* WSSe in Imm2: GFN1-xTB (tight binding) volume 17.9 Å^3/atom
* monoclinic CMo3NTa in Cm, +0.75% (001) biaxial strain: PBEsol volume 12.4 Å^3/atom
* SnSi5 in P-6m2: r2SCAN volume 22.3 Å^3/atom
* cubic AuBiHg2 in F-43m: PET-OMat-S (machine-learned potential) volume 24.6 Å^3/atom
* trigonal Bi2GeSb2Te7 in P3m1, +1.5% (0001) biaxial strain: rev-vdW-DF2 volume 32.9 Å^3/atom
* cubic CrMoSe6 in Fm-3m: PET-OMat-S (machine-learned potential) volume 28.8 Å^3/atom
* rhombohedral ordered KCl0.8I0.2 in R-3m, P = 2 GPa: vdW-DF-cx volume 30.5 Å^3/atom
* rhombohedral Fe2In3S8Sc in R-3m, +0.75% (0001) biaxial strain: SevenNet-l3i5 (machine-learned potential) volume 21.6 Å^3/atom
* 2H-tungsten diselenide, -3% (0001) biaxial strain: GFN1-xTB (tight binding) volume 17.9 Å^3/atom [lab value: unstrained WSe2 (P63/mmc): volume = 20.26 Å³/atom (diffraction)]
* beta-tridymite silica, -1% (11-20) biaxial strain: PBE+D3(BJ) volume 17.1 Å^3/atom [lab value: unstrained SiO2 (P63/mmc): volume = 15.23 Å³/atom (diffraction)]
* monoclinic HgO3Si in C2/m, P = 2 GPa: MACE-MPA-0 (machine-learned potential) volume 11.9 Å^3/atom
* monoclinic AuB4C4Li3 in P2/m: PBE volume 8.7 Å^3/atom